DFT results

Sn$_{6}$STe$_{5}$ [P-3m1]
functional: MACE-MPA-0 (machine-learned potential)
volume: 31 Å³ per atom

HfCoZn [Cmcm]
functional: LDA
volume: 14 Å³ per atom

Ti$_{4}$ZnInN$_{2}$ [P-6m2], -3% uniaxial deformation along [1-100]
functional: PBEsol
volume: 13 Å³ per atom

PtSi2 [Pnnm]
functional: LDA
volume: 16 Å³ per atom

Ga$_{2}$SeS [R3m], +0.5% uniaxial deformation along [1-100]
functional: SevenNet-l3i5+D3(BJ) (machine-learned potential)
volume: 23 Å³ per atom

MnFePt2 [I-4m2]
functional: PBEsol
volume: 14 Å³ per atom

CdIn$_{2}$SiAs$_{4}$ [I-42m]
functional: HISS+SOC
volume: 26 Å³ per atom

Cu$_{2}$HgGeS$_{2}$Te$_{2}$ [C2], (010) biaxial strain, ε = +2%
functional: r²SCAN
volume: 24 Å³ per atom

TaPd$_{2}$Ni [P4/mmm], (001) biaxial strain, ε = -3.6%
functional: LDA
volume: 13 Å³ per atom

ZrGeO$_{4}$ [I4$_{1}$/amd]
functional: MACE-MPA-0 (machine-learned potential)
volume: 12 Å³ per atom
observed: ZrGeO4 (I41/a): volume 10.41 Å³/atom (diffraction)

Ba$_{2}$Zn$_{2}$SiGe [P-6m2]
functional: mBEEF
volume: 27 Å³ per atom

RhPt [R-3m]
functional: LDA
volume: 14 Å³ per atom

V [Im-3m], -0.75% uniaxial strain along [111]
functional: PBEsol
volume: 13 Å³ per atom
observed: unstrained V (Im-3m): volume 13.85 Å³/atom (diffraction)

Y2Zr4Pt5Rh [I4/mmm]
functional: r²SCAN
volume: 20 Å³ per atom

Mg$_{4}$Pt$_{2}$GaGe [P-6m2]
functional: PBEsol
volume: 18 Å³ per atom

LiO [P4$_{2}$/mmc]
functional: PBEsol
volume: 10 Å³ per atom
observed: LiO (P63/mmc): volume 8.47 Å³/atom (diffraction)